Computed values

## chromium cobalt germanide (CrCoGe) in Cmcm, orthorhombic
N12 results
net magnetic moment μ: 0.8 μB/atom

## Ag5Sn in R32
HISS+SOC results
DOS near EF (about ±0.4 eV): 0.234 states/eV per atom

## cesium sodium mercury telluride (CsNaHgTe2) in I-4m2, tetragonal, (100) surface, slab thickness = 7.1 Å
HISS+SOC results
calculated E_gap: 1.3 eV

## intermetallic TiTa2NbCo8 in Pmm2, orthorhombic, neutral Co(Ta) defect (next to 12 Co, 2 Nb and 2 Ta), calculated in a cell of 24 atoms
GGA-PBEsol results
DOS near EF (about ±0.4 eV): 1.444 states/eV per atom
spin polarization ratio near the Fermi energy: -17.12 %
total spin magnetic moment of the cell: 6.832 Bohr magnetons
maximum spin magnetic moment on a single atom: 0.973 Bohr magnetons

## ZrPtS2Se2 in P-3m1, trigonal, Bi(Se) defect, 1 out of 8
r2SCAN+D3(BJ) results
a-axis lattice constant: 3.692 Å
c: 11.48 Å
average of the 3 shortest interatomic distances from the doping site: 2.733 Å
change in average atomic volume: 1.131 %

## titanium nickel silicide (TiNi3Si8) in R-3m, rhombohedral
GGA-PBEsol results
compression modulus: 145 GPa

## indium aluminum arsenide (In2AlAs3) in Imm2, orthorhombic, (010) surface, slab thickness = 6.3 Å
LDA results
ionization potential: 5.2 eV

## intermetallic Pd3Al in P4/mbm, tetragonal
TM results
reflectivity R(λ = 589 nm): 62.68 %
n at 589 nm: 3.167
n at 193 nm: 1.424
extinction coefficient at 193 nm: 1.469

## intermetallic PtCu6 in P-1, triclinic
r²SCAN results
cell volume per atom: 12 Å³ per atom

## intermetallic Fe4Co3Pd in I4_1/amd, tetragonal
PET-OMat-S (machine-learned potential) results
G_VRH: 36.99 GPa
VRH Young's modulus: 103.4 GPa
elastic constant C11: 174.8 GPa
elastic constant C12: 171.3 GPa
elastic constant C13: 158.7 GPa
elastic constant C33: 195.6 GPa

## Rb3RhH6 in Fm-3m, Cs substituting for Rb (6-fold site), 1 in 12
DD-PBE0 results
calculated largest gap near EF: 5.684 eV
calculated energy separation between the highest filled and lowest empty states: 5.684 eV

## antifluorite dipotassium polonide, (111) surface, slab thickness = 4.8 Å
r2SCAN+D4 results
ionization potential: 3.5 eV

## tantalum ruthenium arsenide (Ta2Ru5As) in Pbam, orthorhombic, (100) surface, slab thickness = 13.5 Å
GGA-PBEsol results
surface energy: 2.9 J m-2

## intermetallic Co3PdNi in Cmcm, orthorhombic
MACE-MPA-0 (machine-learned potential) results
formation energy per atom: 0.0 eV/atom

## NaCl-type plutonium antimonide
r²SCAN results
net magnetic moment μ: 2.5 μB/atom
expt.: saturation moment per atom = 0.335 μB (magnetization along the easy [100] axis)

## intermetallic Fe3Co7 in P-6m2, hexagonal
PET-OMat-S (machine-learned potential) results
compression modulus: 95 GPa

## Heusler TiCo2Al in Fm-3m
rMS-RPBEl results
DOS near EF (about ±0.4 eV): 0.351 states/eV per atom
spin polarization ratio near the Fermi energy: 95.68 %
maximum spin magnetic moment on a single atom: 0.717 Bohr magnetons
expt.: ordered moment = 0.35 μB (for Co)

## Hf3SnN2 in P63/mmc, neutral Hf vacancy (3-fold site), 36-atom cell, from the pure elements
r2SCAN+SOC results
remark: doubtful: it includes the strain energy of another functional's geometry
energy of formation: 2.0 eV

## Cs2OsCl6 (cesium hexachloroosmate(IV)) in Fm-3m, cubic
TASK results
net magnetic moment μ: 0.2 μB/atom

## famatinite-type InGa3P4, neutral P(Ga) defect (site 1 of 2), 32-atom supercell, referenced to the pure elements
PET-OMat-S (machine-learned potential) results
energy of formation: 2.4 eV

## SnPSe3 in Pc, monoclinic
HSE12 results
calculated largest gap near EF: 1.931 eV
calculated energy separation between the highest filled and lowest empty states: 1.931 eV
expt.: band gap = 2.0 eV (77 K)

## Mg2Cd4S3Se3 in P3m1, trigonal, neutral V(Se) defect (next to 1 Cd and 3 Mg), 48-atom supercell, referenced to the pure elements
AM05 results
remark: doubtful: it includes the strain energy of another functional's geometry
energy of formation: 3.6 eV

## LiScSi2O6 in C2/c, monoclinic, (001) surface, slab thickness = 5.0 Å
r²SCAN results
CBM depth below vacuum: 2.8 eV

## magnesium cadmium mercury sulfide (Mg3Cd2HgS6) in Cm, monoclinic, neutral V(Mg) defect (site 1 of 3), 36-atom supercell, referenced to the pure elements
optB88-vdW results
remark: doubtful: it includes the strain energy of another functional's geometry
energy of formation: 6.1 eV